hexagonal InN, P = 3 GPa by DFT (PBEsol) => elastic stiffness c44 41.43 GPa [experiment: InN (P63mc): C44 = 55 GPa (film, grazing-incidence inelastic x-ray scattering)]
Pb4SnTe5 in I4/mmm by GFN1-xTB (tight binding) => elastic stiffness c44 15.05 GPa, ν_H 0.279, v_L (polycrystal) 4.265 km s⁻¹, speed of sound (shear waves, polycrystal) 2.360 km s⁻¹, Debye temperature (elastic) 254.3 K
C6PbSi5 in P3m1, trigonal by PET-OMat-S (machine-learned potential) => elastic stiffness c44 107.0 GPa, ν_H 0.191, v_L (polycrystal) 8.414 km s⁻¹, speed of sound (shear waves, polycrystal) 5.200 km s⁻¹, Debye temperature (elastic) 752.6 K
Ta2Al3 intermetallic in P4/m, tetragonal by PET-OMat-S (machine-learned potential) => elastic stiffness c44 100.7 GPa